Computed values

rev-vdW-DF2 gives SnReS2Se2 in P3m1 (under biaxial strain of +1.5% in the (0001) plane, other dimensions fixed) a computed electronic band gap of 0.00 eV.

PBE gives Ta3TiC4 in Pmmm (+1.5% [010] uniaxial strain) a computed electronic band gap of 0.00 eV.

TPSS gives Ag2PbGeTe4 in Ama2 a computed electronic band gap of 0.47 eV.

HSE06@PBE gives As2Se3 in C2/m (+1% uniaxial strain along [001]) (remark: doubtful: the k-points may have missed a band edge, or a crossing of bands) a computed electronic band gap of 0.95 eV. When unstrained As2Se3 (amorphous) is measured, the optical gap is 1.7 eV (optical absorption edge).

PBE gives Ni2Ga in P63/mmc a computed electronic band gap of 0.00 eV.

PBE predicts that ordered ScGa0.5Al0.5O3 in P-6m2 (+1.6% [0001] uniaxial strain) has a computed electronic band gap of 3.21 eV.

PBE predicts that Y2AlN3 in I4/mmm has a computed electronic band gap of 0.56 eV.

PBE gives Hf2TiVO8 in C2/m a computed electronic band gap of 0.00 eV.

HSE06@PBE gives ordered Sn0.5Ge0.5O2 in Pmn21 (+1.12% [001]/[100] shear strain) a computed electronic band gap of 2.37 eV.

optB88-vdW predicts that cubic Mg2Sn (+3% [001]/[110] shear strain) has a computed electronic band gap of 0.00 eV. Experimentally, unstrained Mg2Sn (antifluorite, Fm-3m) has a band gap of 0.33 eV (0 K).

LDA predicts that VTaO4 in I41md has a computed electronic band gap of 0.00 eV.

LDA predicts that GeO2 in Pa-3 has a computed electronic band gap of 1.01 eV. When GeO2 (rutile, P42/mnm) is measured, the band gap is 4.6 eV.

WC gives fluorite-type CuAl2 in Fm-3m a computed electronic band gap of 0.00 eV. In experiments on CuAl2 (CuAl2 type, I4/mcm), the band gap is 0 eV (a metal, no gap).

HSE06 predicts that Mg3Ti2O7 in Cmc21 has a computed electronic band gap of 4.46 eV.

PBEsol predicts that ordered Hf0.5Zr0.5GeO4 in I-4 ((100) plane strained biaxially by +0.75%) has a computed electronic band gap of 3.95 eV.

PBE predicts that ScAgO3 in P63cm (in the unit cell of YAgO3) has a computed electronic band gap of 0.00 eV.

HSE06@PBE gives a nanosheet of GeSb2Se2Te2 (in-plane ε_xx = ε_yy = +2.4%) a computed electronic band gap of 0.71 eV.

LDA gives NbPtSi2 in P4/mmm a computed electronic band gap of 0.00 eV.

r2SCAN gives ordered Ba0.5Sr0.5TiO3 in P4/mmm (+4.5% [110]/[001] shear strain) a computed electronic band gap of 2.18 eV. Experiment gives Ba0.5Sr0.5TiO3 (alloy, Pm-3m) an optical gap of 3.96 eV (film).

HSE06 predicts that β-Mg3As2 in P-3m1 has a computed electronic band gap of 1.53 eV. Measurements on Mg3As2 (cubic, Ia-3) find a band gap of 2.6 eV.

LAK gives Y2PtSnO6 in R-3 a computed electronic band gap of 0.00 eV.

vdW-DF2 predicts that ordered GaP0.6As0.4 in R3m (-3% [1-100] uniaxial strain) has a computed electronic band gap of 0.61 eV. In experiments on unstrained GaP0.6As0.4 (alloy, F-43m), the band gap is 2.1 eV (300 K).

LDA predicts that ordered MoS0.5SeTe0.5 in P3m1 ((0001) plane strained biaxially by -1.5%) has a computed electronic band gap of 0.34 eV.

HSEsol predicts that chalcopyrite CuInTe2 has a computed electronic band gap of 0.91 eV. Experiment gives CuInTe2 (I-42d) a band gap of 0.96 eV.